First-principles data

Task: estimate the WC result for Zn2InAlO5 (P63/mmc) (remark: doubtful).
Answer: hole mass (harmonic mean over directions) 1.380 m_e

Task: estimate the hybrid DFT (HSE06) result for GeBi2As2I2 (#166).
Answer: calculated band gap 0.45 eV

Q: What does DFT (PBE) give for hafnium dioxide (#137) (-0.8% isotropic strain within the (001) plane)?
A: The volume is 11.2 Å³/atom.
In experiments on unstrained HfO2 (P21/c), the volume is 11.53 Å³/atom (diffraction).

Q: What does PET-OMAD-S (machine-learned potential) give for Sn3SiC4 (#215) (+0.75% isotropic strain within the (001) plane)?
A: The energy relative to the unstrained cell is 1.186 meV/atom and the mean in-plane stress, positive in tension is 1.730 GPa.

Task: estimate the DFT (PBE) result for aluminum.
Answer: bulk modulus 79 GPa
In experiments on Al (Fm-3m), the bulk modulus is 77 GPa (approximate value).

Q: What does DFT (PBE) give for Zr3Ti4N7 (#160) (uniaxially strained by +3% along [0001])?
A: The lattice constant a is 3.093 Å, the lattice constant c is 54.93 Å, the density is 6.164 g/cm³, the mean distance to the nearest neighbour is 2.195 Å, the shortest distance from Zr to its first shell of neighbours is 2.275 Å and the longest distance from Zr to its first shell of neighbours is 2.285 Å.

Task: estimate the PBE+D3(BJ) result for CuBiSCl2 (#63) (uniaxially strained by -1% along [100]).
Answer: energy relative to the unstrained cell 0.333 meV/atom and uniaxial stress, positive in tension -0.419 GPa

Q: What does DFT (PBE) give for SrNi2As2 (P4/nmm) (remark: doubtful: it includes the strain energy of another functional's geometry)?
A: The energy of formation is -0.63 eV/atom.

Task: estimate the DFT (PBEsol) result for ScAlN2 (#12) (+2% isotropic strain within the (001) plane) (remark: without LO-TO splitting).
Answer: top optical phonon 705 cm-1

Q: What does GW (G0W0 from PBEsol) give for bismuth scandate (#161) (at 5 gigapascals)?
A: The calculated band gap is 4.05 eV.

Q: What does revPBE give for CrMnP2 (P-3m1)?
A: The density of states within about 0.2 eV of the Fermi level is 0.609 states/eV per atom, the mean Fermi velocity is 2.891 10⁵ m/s, the spin polarisation near the Fermi level is -7.09 % and the largest spin moment on one atom is 1.609 μB.

Task: estimate the PET-OMAD-S (machine-learned potential) result for Ta2S5 (#65) (at 1.5 gigapascals).
Answer: volume 23.4 Å³/atom

Task: estimate the DFT-LDA result for CdSSe4 (#31) (uniaxially strained by +1.6% along [100], zero transverse strain).
Answer: hole mass (harmonic mean over directions) 0.433 m_e

Q: What does DFT (PBEsol) give for Cd2Hg3Se2Te3 (#44)?
A: The lattice constant a is 4.509 Å, the lattice constant b is 4.509 Å, the lattice constant c is 31.55 Å, the density is 7.080 g/cm³, the mean distance to the nearest neighbour is 2.726 Å and the shortest distance from Se to its first shell of neighbours is 2.666 Å.

Q: What does DFT (r2SCAN) give for Na3AgS2 (Ibam)?
A: The hole mass (harmonic mean over directions) is 1.281 m_e.

Task: estimate the GFN1-xTB (tight binding) result for Pb2SeTe (R-3m) (+2% biaxial strain in the (0001) plane) (remark: without LO-TO splitting).
Answer: top optical phonon 166 cm-1